First-principles data

[SevenNet-0 (machine-learned potential)] monoclinic BaSrLaTaO6 [No. 8]: enthalpy of formation = -3.13 eV per atom
[DFT (LDA)] tetragonal cadmium zinc telluride CdZn3Te4 [No. 115], +0.8% equibiaxial strain in (001): elastic strain energy = 0.639 meV atom⁻¹, average in-plane normal stress (+ tensile, − compressive) = 0.435 GPa
[DFT-PBEsol] rhombohedral rubidium gold silicide RbAu3Si [No. 160]: elastic constant C44 = 17.16 GPa, ν_VRH = 0.371, polycrystalline longitudinal sound velocity = 3.038 km/s, shear sound speed (polycrystalline) = 1.377 km/s, Debye characteristic temperature from elastic data = 163.3 K
[PBE0+SOC] tetragonal silver titanium telluride Ag4TiTe4 [No. 121]: calculated Eg (direct) = 2.369 eV
[DFT-r2SCAN] Heusler MgNi2In: volume = 14.3 Å^3/atom
[DFT (LDA)] trigonal InAl3Sb2P2 [No. 156]: lowest zone-center optical phonon frequency (negative if imaginary) = 40.24 cm^-1
[PBE0] orthorhombic Ga5AlP4As2 [No. 25]: calculated bandgap energy = 2.62 eV
[CHGNet 0.3.0 (machine-learned potential)] orthorhombic tantalum oxide Ta2O5 [No. 65], applied [001]–[100] shear of +1.5%: elastic strain energy = 0.459 meV atom⁻¹, shearing stress (τ) = 0.694 GPa
[EAM (force field)] Ni5Al3 [Cmmm], +3% biaxial strain in the (010) plane: lowest zone-center optical phonon frequency (negative if imaginary) = 104.1 cm^-1
[rVV10] trigonal hafnium titanium sulfide HfTi2S6 [No. 162], -1% equibiaxial strain in (0001): volume = 20.3 Å^3/atom
[DFT-HSE06] cubic BaFeO3 [No. 221], +1.2% equibiaxial strain in (111): lowest zone-center optical phonon frequency (negative if imaginary) = 76.59 cm^-1
[DFT-r2SCAN] tetragonal intermetallic Cu2AgAl3 [No. 123]: calculated bandgap energy = 0.00 eV
[DFT-r2SCAN] orthorhombic magnesium cadmium oxide Mg6CdO7 [No. 71]: directional harmonic mean hole mass ⟨1/mh*⟩⁻¹ = 1.846 m₀
[DFT-PBEsol] Ba3Sr3As2PBr3 [Cm], +2.4% biaxial strain in the (010) plane: volume = 35.2 Å^3/atom
[PET-OMat-S (machine-learned potential)] zinc-blende HgSe (remark: without LO-TO splitting): highest Γ-point phonon frequency = 114 cm^-1; vs experiment: highest zone-centre phonon 133 cm⁻¹ (90 K, Raman scattering)
[DFT-HSE06] orthorhombic strontium molybdenum oxide SrMoO4 [No. 63]: calculated Eg (direct) = 5.418 eV
[DFT-PBEsol] Nb3C [Cmcm], on the lattice of V3C: average DOS within approximately ±0.2 eV of the Fermi level = 0.459 states/eV per atom
[rVV10] monoclinic Pt3Se4Te2 [No. 12]: average DOS within approximately ±0.4 eV of the Fermi level = 0.346 states/eV per atom, arithmetic mean of the Voigt and Reuss shear moduli = 28.57 GPa, aggregate Young's modulus Y (VRH) = 72.86 GPa, ν_VRH = 0.275, polycrystalline longitudinal sound velocity = 3.186 km/s, shear sound speed (polycrystalline) = 1.775 km/s
[DFT-r2SCAN] trigonal Sn6STe5 [No. 164], same cell size and shape as Pb6STe5: lowest zone-center optical phonon frequency (negative if imaginary) = -95.36 cm^-1
[DFT-r2SCAN] rhombohedral cadmium bismuth hafnium oxide CdBi2HfO6 [No. 146] (remark: without LO-TO splitting): highest Γ-point phonon frequency = 659 cm^-1
[MS1] orthorhombic potassium magnesium vanadium oxide KMgVO4 [No. 63]: electron band mass = 4.98 m₀
[DFT-HSE06] monoclinic NaSbSe3 [No. 12]: ⟨d⟩ from the Sb site to its 4 NNs = 2.509 angstrom
[HISS] tetragonal cobalt antimonide CoSb2 [No. 140]: calculated bandgap energy = 0.00 eV; vs experiment: CoSb2 (P21/c): band gap 0.17 eV (thermal gap)
[r2SCAN+rVV10] monoclinic HgCN2 [No. 14], -1.5% equibiaxial strain in (010): calculated bandgap energy = 2.13 eV